{"formula": "aluminum nitride (AlN)", "xc": "MACE-MPA-0 (machine-learned potential)", "polycrystalline shear modulus in the Voigt-Reuss-Hill approximation [GPa]": 107.4, "Young's modulus E in the Hill approximation [GPa]": 267.7, "stiffness matrix element C11 [GPa]": 360.6, "stiffness matrix element C12 [GPa]": 132.9, "stiffness matrix element C13 [GPa]": 90.23, "stiffness matrix element C33 [GPa]": 262.2, "lab value": "shear modulus = 130 GPa (polycrystal, ultrasonic), Young's modulus = 350 GPa (hexagonal, ceramic, approximate), C11 = 410.5 GPa (single crystal, 300 K), C12 = 140 GPa (wurtzite, 300 K), C13 = 100 GPa (wurtzite, 300 K), C33 = 395 GPa (hexagonal, single crystal, 298 K)"}
{"formula": "Al2GaIn5P6As2", "sg": "Cm", "xc": "SevenNet-l3i5 (machine-learned potential)", "polycrystalline shear modulus in the Voigt-Reuss-Hill approximation [GPa]": 34.05, "Young's modulus E in the Hill approximation [GPa]": 85.62, "Γ-point frequency of the computational cell's topmost phonon branch [cm^-1]": 352.9, "mixing enthalpy with respect to R3m Ga3AlP3As and R3m In3AlP3As [meV atom⁻¹]": 3.149, "ν (Hill average)": 0.257, "empirically predicted hardness H_V [GPa]": 5.141}
{"formula": "Ga3PAsSb", "sg": "Imm2", "xc": "MACE-MPA-0 (machine-learned potential)", "polycrystalline shear modulus in the Voigt-Reuss-Hill approximation [GPa]": 32.09, "Young's modulus E in the Hill approximation [GPa]": 81.80}
{"formula": "Al4B4AsP5Sb2", "sg": "P1", "xc": "SevenNet-0 (machine-learned potential)", "polycrystalline shear modulus in the Voigt-Reuss-Hill approximation [GPa]": 31.92, "Young's modulus E in the Hill approximation [GPa]": 85.45, "Γ-point frequency of the computational cell's topmost phonon branch [cm^-1]": 604.6, "mixing enthalpy with respect to Cm Al2B2As3Sb and Cm Al2B2P3Sb [meV atom⁻¹]": 0.609}
{"formula": "ScInSiGeO7", "sg": "P1", "xc": "MACE-MPA-0 (machine-learned potential)", "polycrystalline shear modulus in the Voigt-Reuss-Hill approximation [GPa]": 54.55, "Young's modulus E in the Hill approximation [GPa]": 144.7, "Γ-point frequency of the computational cell's topmost phonon branch [cm^-1]": 1004, "mixing enthalpy with respect to C2 ScInSi2O7 and C2 ScInGe2O7 [meV atom⁻¹]": 4.542}
{"formula": "ordered Si3.5Ge1.5C2", "sg": "R3m", "xc": "PET-OMat-S (machine-learned potential)", "polycrystalline shear modulus in the Voigt-Reuss-Hill approximation [GPa]": 52.73, "Young's modulus E in the Hill approximation [GPa]": 136.8, "stiffness matrix element C11 [GPa]": 156.3, "stiffness matrix element C12 [GPa]": 53.48, "stiffness matrix element C13 [GPa]": 99.54, "stiffness matrix element C33 [GPa]": 258.6}
{"formula": "PtNiAl3 intermetallic", "sg": "P3m1", "xc": "SevenNet-0 (machine-learned potential)", "polycrystalline shear modulus in the Voigt-Reuss-Hill approximation [GPa]": 37.98, "Young's modulus E in the Hill approximation [GPa]": 104.3, "stiffness matrix element C11 [GPa]": 186.8, "stiffness matrix element C12 [GPa]": 114.3, "stiffness matrix element C13 [GPa]": 97.80, "stiffness matrix element C33 [GPa]": 239.2}
{"formula": "ordered InSb0.5P0.5", "sg": "P-4m2", "xc": "MACE-MPA-0+D3(BJ) (machine-learned potential)", "polycrystalline shear modulus in the Voigt-Reuss-Hill approximation [GPa]": 18.45, "Young's modulus E in the Hill approximation [GPa]": 49.67, "mixing enthalpy with respect to F-43m InSb and F-43m InP [meV atom⁻¹]": 33.23, "ν (Hill average)": 0.346, "v_L (polycrystal) [km s⁻¹]": 3.852, "S-wave velocity of the polycrystalline material [km s⁻¹]": 1.871}
{"formula": "Co3Pt2Ni3", "sg": "Pmmm", "xc": "MACE-MPA-0 (machine-learned potential)", "polycrystalline shear modulus in the Voigt-Reuss-Hill approximation [GPa]": 110.7, "Young's modulus E in the Hill approximation [GPa]": 283.2, "ν (Hill average)": 0.280}
{"formula": "RbCsTeSe4", "sg": "Cm", "xc": "PBEsol", "polycrystalline shear modulus in the Voigt-Reuss-Hill approximation [GPa]": 9.11, "Young's modulus E in the Hill approximation [GPa]": 23.08, "Γ-point frequency of the computational cell's topmost phonon branch [cm^-1]": 245.3, "mixing enthalpy with respect to C2/m Rb2TeSe4 and C2/m Cs2TeSe4 [meV atom⁻¹]": 4.457, "ν (Hill average)": 0.267, "v_L (polycrystal) [km s⁻¹]": 2.451}
{"formula": "SnHfS2Se2", "sg": "Pm", "xc": "LDA", "remark": "doubtful", "polycrystalline shear modulus in the Voigt-Reuss-Hill approximation [GPa]": 16.87, "Young's modulus E in the Hill approximation [GPa]": 43.67, "ν (Hill average)": 0.294}
{"formula": "MoW2O9", "sg": "Cmmm", "xc": "PBE", "polycrystalline shear modulus in the Voigt-Reuss-Hill approximation [GPa]": 109.9, "Young's modulus E in the Hill approximation [GPa]": 271.8, "Γ-point frequency of the computational cell's topmost phonon branch [cm^-1]": 935.3, "ν (Hill average)": 0.236, "v_L (polycrystal) [km s⁻¹]": 7.601, "S-wave velocity of the polycrystalline material [km s⁻¹]": 4.468}
{"formula": "TiZrSrBaO6", "sg": "F-43m", "xc": "MACE-MPA-0 (machine-learned potential)", "polycrystalline shear modulus in the Voigt-Reuss-Hill approximation [GPa]": 76.42, "Young's modulus E in the Hill approximation [GPa]": 197.4, "Γ-point frequency of the computational cell's topmost phonon branch [cm^-1]": 773.0, "ν (Hill average)": 0.292, "v_L (polycrystal) [km s⁻¹]": 6.861, "S-wave velocity of the polycrystalline material [km s⁻¹]": 3.721}
{"formula": "ordered Ge0.5Si0.5O2", "sg": "Cmmm", "xc": "MACE-MPA-0+D3(BJ) (machine-learned potential)", "polycrystalline shear modulus in the Voigt-Reuss-Hill approximation [GPa]": 171.2, "Young's modulus E in the Hill approximation [GPa]": 420.7, "ν (Hill average)": 0.229, "v_L (polycrystal) [km s⁻¹]": 9.650, "S-wave velocity of the polycrystalline material [km s⁻¹]": 5.724, "elastic Debye temperature θ_D [K]": 916.9}
{"formula": "TaYBr2Cl6", "sg": "P1", "xc": "PET-OMat-S+D3(BJ) (machine-learned potential)", "polycrystalline shear modulus in the Voigt-Reuss-Hill approximation [GPa]": 4.78, "Young's modulus E in the Hill approximation [GPa]": 12.53, "Γ-point frequency of the computational cell's topmost phonon branch [cm^-1]": 400.2, "mixing enthalpy with respect to P2 YTaCl8 and P2 YTaBr8 [meV atom⁻¹]": 1.829, "ν (Hill average)": 0.311}
{"formula": "Al3In3P3Sb2As", "sg": "P31m", "xc": "PET-OMat-S (machine-learned potential)", "polycrystalline shear modulus in the Voigt-Reuss-Hill approximation [GPa]": 27.21, "Young's modulus E in the Hill approximation [GPa]": 69.78, "Γ-point frequency of the computational cell's topmost phonon branch [cm^-1]": 335.5, "mixing enthalpy with respect to P3m1 InAlPAs and P3m1 InAlPSb [meV atom⁻¹]": 1.865}